{"formula": "L12 CoPt3", "xc": "AM05", "density of states within about 0.4 eV of the Fermi level [states/eV per atom]": 1.394, "spin polarisation near the Fermi level [%]": -46.47, "largest spin moment on one atom [μB]": 1.946, "measured": "ordered moment 1.64 μB (Cu3Au type, for Co, atomically ordered)"}
{"formula": "BiPd5Zn", "sg": "P4/mmm", "xc": "PBEsol", "volume [Å³ per atom]": 16.7}
{"formula": "AgCl6Fr2Sc", "sg": "Fm-3m", "xc": "r2SCAN", "remark": "doubtful", "mean electron mass [electron masses]": 6.10}
{"formula": "Al4CoCuRu2", "sg": "P4mm", "case": "(110) surface plane, 8.4 Å slab", "xc": "HSE06", "remark": "doubtful", "work function [eV]": 4.79}
{"formula": "Cd2ZnSe3", "sg": "Imm2", "case": "Br substituting for Se (next to 2 Cd and 2 Zn), 1 in 15", "xc": "r2SCAN+D4", "calculated widest gap near the Fermi level [eV]": 1.198, "calculated gap between filled and empty levels [eV]": 0.000, "measured": "undoped Cd2ZnSe3 (alloy, P63mc): band gap 1.99 eV (295 K, photoluminescence)"}
{"formula": "InMg2Pd", "sg": "P4/mmm", "xc": "HSE06", "remark": "doubtful: it includes the strain energy of another functional's geometry", "energy of mixing from Pd3In and Mg3In in the Pm-3m structure [meV/atom]": -199.0}
{"formula": "In2SbSe", "sg": "P4/mmm", "case": "(110) surface plane, 5.9 Å slab", "xc": "MACE-MPA-0 (machine-learned potential)", "surface energy [J/m²]": 0.19}
{"formula": "Al2AsP", "sg": "Pca21", "case": "neutral Al vacancy (VAl) (next to 3 As and 1 P), simulation box of 32 atoms", "xc": "r2SCAN", "mean outward shift of the defect site's first shell of neighbours [Å]": -0.170, "largest shift of a host atom [Å]": 0.599}
{"formula": "CaRh2GaSi", "sg": "P4/nmm", "xc": "MACE-MPA-0 (machine-learned potential)", "bulk modulus [GPa]": 109}
{"formula": "PtS6Sn2", "sg": "R-3", "case": "freestanding sheet, 1-layer", "xc": "GW (G₀W₀@PBE)", "calculated smallest direct gap [eV]": 3.673}
{"formula": "VCr4Al", "sg": "F-43m", "case": "Fe substituting for Cr, 1 in 16", "xc": "PET-OMat-S (machine-learned potential)", "substitution energy [eV]": -0.02}
{"formula": "C3CrMoW", "sg": "P-6", "case": "Ti incorporated on the Cr sublattice (TiCr), site fraction 1/6", "xc": "PBEsol", "substitution energy [eV]": -0.22}
{"formula": "MoSe6VW", "case": "neutral Se vacancy (Vac(Se)) (next to 1 V and 2 W) in a sheet, simulation box of 27 atoms", "xc": "HSE06", "remark": "doubtful", "electron affinity [eV]": 4.80}
{"formula": "Cu3O4Sr", "sg": "Cmmm", "case": "neutral Sr vacancy (VSr), simulation box of 32 atoms", "xc": "r2SCAN", "remark": "doubtful", "calculated gap between filled and empty levels [eV]": 0.000}
{"formula": "Ba4SnS5", "sg": "I4/m", "xc": "PBEsol", "remark": "doubtful", "mean electron mass [electron masses]": 0.44}
{"formula": "plutonia", "sg": "Fm-3m", "case": "P incorporated on the O sublattice (PO), 6.25% P substitution", "xc": "PBEsol", "net spin moment of the cell [μB]": 31, "largest spin moment on one atom [μB]": 3.681}